r²SCAN predicts that LiBe2AlO4 [I-4] has an enthalpy of formation of -2.90 eV/atom.

r2SCAN+rVV10 gives AuScGeO5 [P212121] an enthalpy of formation of -2.00 eV/atom.

r²SCAN predicts that CoGeS3 [P42/mnm] has an enthalpy of formation of -0.43 eV/atom.

r2SCAN+rVV10 predicts that CuMnOSe [Pmmn] has an enthalpy of formation of -1.07 eV/atom.

r²SCAN gives Ca2YFe6P6 [I4/mmm] an enthalpy of formation of -0.79 eV/atom.

r²SCAN gives nickel monosilicide [P6/mmm] an enthalpy of formation of -0.33 eV/atom. Experiment gives NiSi (Pnma) a formation enthalpy of -86.3 kJ/mol.

r²SCAN gives IrOF4 [P-1] an enthalpy of formation of -1.41 eV/atom.

r²SCAN predicts that NiFe2CrO6 [R3] has an enthalpy of formation of -1.72 eV/atom.

r²SCAN predicts that Fe2Ga4Al [P4/mbm] has an enthalpy of formation of -0.06 eV/atom.

r²SCAN gives Sc3InN4 [R-3m] an enthalpy of formation of -1.59 eV/atom.

r²SCAN predicts that CuHgO(SO4) [C2/c] has an enthalpy of formation of -1.00 eV/atom.

r2SCAN+rVV10 predicts that AgTaSb2Te6 [P-1] (no spin) has an enthalpy of formation of -0.17 eV/atom.